Simulation summary

LaAlO3 (lanthanum aluminate) (I4/mcm), +3% uniaxial strain along [001] / RPBE / volume: 11.5 Å³/atom [experiment: unstrained LaAlO3 (Pm-3m): volume = 11.11 Å³/atom (diffraction)]
NiMnAsBr (P3m1) / PET-OMat-S (machine-learned potential) / formation energy: -0.20 eV/atom
Nb2SnPbO6 (P4/mmm) / revPBE / density of states within about 0.2 eV of the Fermi level: 0.411 states/eV per atom
Pb2ZrTiO6 (PZT 50/50) (Pmm2) / PBE0 / theoretical band gap: 4.14 eV
NaGa4 (I4/mmm), +1% uniaxial strain along [001] / DFT (PBEsol) / volume: 20.0 Å³/atom [experiment: unstrained NaGa4 (I4/mmm): volume = 20.17 Å³/atom (diffraction)]
ZrAl2SrO6 (R32), at 12 GPa / DFT (PBE) / theoretical band gap: 3.63 eV
SbNi2AlO6 (R3), -1% biaxial strain in the (0001) plane / DFT (PBE) / strain normal to the (0001) plane: 0.896 %
W2Nb2Si3Ge (Pmm2) / vdW-DF / volume: 16.5 Å³/atom
NiPdCo (P3m1), -2% biaxial strain in the (11-20) plane / DFT (PBE) / density of states within about 0.2 eV of the Fermi level: 1.248 states/eV per atom / mean Fermi velocity: 2.910 10⁵ m/s / spin polarisation near the Fermi level: -73.52 % / largest spin moment on one atom: 1.847 μB / energy relative to the unstrained cell: 11.11 meV/atom / mean in-plane stress, positive in tension: -6.987 GPa
orthorhombic perovskite calcium ruthenium trioxide, -0.8% uniaxial strain along [100] / DFT (PBEsol) / longest distance from Ca to its first shell of neighbours: 2.656 Å / mean transverse strain: 0.329 %
FeCdOS (R3m) / DFT (PBEsol) / volume: 13.9 Å³/atom
ScSi2TaO8 (I-4m2) / r2SCAN meta-GGA / electron effective mass: 1.92 m_e
MnCdTe2 (R3m) / DFT-LDA (remark: not the ground state) / elastic constant C44: 10.90 GPa / largest spin moment on one atom: 4.372 μB / Poisson's ratio (Hill average): 0.380 / longitudinal speed of sound in a polycrystal: 3.326 km/s / transverse speed of sound in a polycrystal: 1.465 km/s / elastic Debye temperature: 156.1 K
VZrCN (P4/mmm) / PET-MAD-S 1.6 (machine-learned potential) / elastic constant C44: 125.0 GPa / Poisson's ratio (Hill average): 0.259 / longitudinal speed of sound in a polycrystal: 8.512 km/s / transverse speed of sound in a polycrystal: 4.857 km/s / elastic Debye temperature: 722.5 K
HgCd3Se4 (P3m1) / Stillinger-Weber (force field) / lowest optical phonon at the zone centre (negative if imaginary): 40.79 cm⁻¹
MoW3O8, sheet / HSEsol / theoretical band gap: 1.90 eV
InSc2Y3N6 (Cm) / SCAN / theoretical smallest direct gap: 1.050 eV
C15 TiBe2, at 9 GPa / HSE06 hybrid DFT / largest spin moment on one atom: 0.918 μB
Al2GaIn2Sb5 (Cm), -1.5% biaxial strain in the (001) plane / DFT (PBEsol) / volume: 30.4 Å³/atom
Bi2Sn2Ni3 (C2/m), -1% biaxial strain in the (010) plane / DFT (PBEsol) (remark: doubtful: the k-mesh, or the interpolation on it, may be too coarse) / density of states within about 0.2 eV of the Fermi level: 0.439 states/eV per atom
chalcopyrite silver gallium selenide (I-42d), +1.6% uniaxial strain along [100], other dimensions held / DFT (PBEsol) / mean distance to the nearest neighbour: 2.490 Å / shortest distance from Ga to its first shell of neighbours: 2.446 Å / longest distance from Ga to its first shell of neighbours: 2.448 Å
Co20Ti3C6 (Fm-3m) / DFT (PBE) / lattice constant a: 10.37 Å
MnP2GeS6, sheet, on the lattice of MnP2GeSe6 / DFT (PBEsol) / electron affinity: 4.72 eV
fluorite-type cobalt disilicide / DFT-LDA / volume: 12.3 Å³/atom [experiment: volume = 12.87 Å³/atom (diffraction)]
Cd8Se3Te5 (Pm), Pm order with 50% unlike pairs / LAK (remark: doubtful: it includes the strain energy of another functional's geometry) / energy relative to the Pm order with 46% unlike pairs: -5.007 meV/atom
Al2NP (P-6m2) / DFT-LDA (remark: without LO-TO splitting) / highest zone-center phonon: 725 cm-1
MgGeSi2O7 (C2) / DFT (PBE) / hole mass (harmonic mean over directions): 2.858 m_e
Al3Ga3PSb5 (P3m1) / PET-MAD-S 1.6 (machine-learned potential) / bulk modulus: 55 GPa
CrB-type vanadium monoboride (Cmcm), +0.75% biaxial strain in the (001) plane / WC / density of states within about 0.2 eV of the Fermi level: 0.312 states/eV per atom / mean Fermi velocity: 3.859 10⁵ m/s
Pt2CoFe (I-4m2) / EAM (force field) (remark: without LO-TO splitting) / highest zone-center phonon: 230 cm-1
Y6TaNbO14 (C2/m), +0.75% biaxial strain in the (010) plane / SevenNet-l3i5+D3(BJ) (machine-learned potential) / volume: 13.5 Å³/atom
Hf5CN4 (R-3m), -1.5% biaxial strain in the (0001) plane / DFT (PBE) / volume: 11.6 Å³/atom